| Crystal | Symmetry | Case | Functional | Remark | Result | measured |
|---|---|---|---|---|---|---|
| Sr2ZnSe2F2 | P-4m2 | on the lattice of Sr2ZnTe2F2 | SevenNet-l3i5 (machine-learned potential) | - | lowest optical phonon frequency at Γ (imaginary shown as negative) 31.18 cm^-1 | - |
| Ca2PdNiZn | Imm2 | at 5 GPa | DFT-PBEsol | without LO-TO splitting | highest phonon wavenumber at q = 0 (without LO–TO splitting) 244 cm^-1 | - |
| sphalerite ZnTe | - | +6.75% shear strain between [001] and [110] | mBEEF | - | energy relative to the unstrained structure 14.00 meV/atom; shear stress τ 2.295 GPa | - |
| MgInBr2Cl | P4/mmm | +3% uniaxial strain along [110], other dimensions held | DFT-r2SCAN | - | lowest optical phonon frequency at Γ (imaginary shown as negative) -34.97 cm^-1 | - |
| CdZn3S4 | Amm2 | +0.8% biaxial strain in the (001) plane | DFT-HSE06 | - | computed bandgap energy 2.83 eV | Cd0.25Zn0.75S (alloy, P63mc): band gap = 3.2 eV (film, optical absorption) |
| HfZrSc2Ga4Sb4 | I4mm | - | PET-OMAD-S (machine-learned potential) | - | formation energy referenced to the I4mm phases of HfSc3Ga4Sb4 and HfZr3Ga4Sb4 21.09 meV/atom | - |
| Sc4Sb3Se | Cmmm | - | MACE-MPA-0 (machine-learned potential) | - | E_f -1.10 eV per atom | - |
| zinc-blende ZnSe | F-43m | +0.5% uniaxial strain along [110] | MGGAC | - | computed bandgap energy 2.69 eV | unstrained ZnSe (cubic, F-43m): band gap = 2.8 eV |